With DFT (r2SCAN), we obtain for MgZnGe2O4 (space group Pm, No. 6) (Pm order with 50% unlike pairs) a lattice constant a of 5.317 Å, a unit-cell parameter b of 3.132 Å, a c of 6.942 Å, a D_calc of 4.304 g/cm³ and an average nearest-neighbor distance ⟨dNN⟩ of 1.894 Å. With MACE-MPA-0 (machine-learned potential), we obtain for 6H-ZnS a mean atomic volume of 20.2 Å^3/atom. Experimentally, ZnS (10-layer polytype, P63mc) has a volume of 19.76 Å³/atom (diffraction). With SevenNet-l3i5 (machine-learned potential), we obtain for α′-NaV2O5 a mean atomic volume of 13.4 Å^3/atom. In experiments on NaV2O5 (Pmmn), the volume is 12.12 Å³/atom (diffraction). Calculations on Mn2Au3Ni3 (space group P-4m2, No. 115) with DFT (r2SCAN) yield a largest local spin magnetic moment μ_spin of 4.103 μB.